First-principles data

With vdW-DF-cx, we obtain for As2S3 in R3c, #161 a ΔE_f of -0.1 eV/atom. Measurements on As2S3 (P21/c) find a formation enthalpy of -92 kJ/mol (with the value derived for the crystal, at 298 K, by fluorine combustion calorimetry).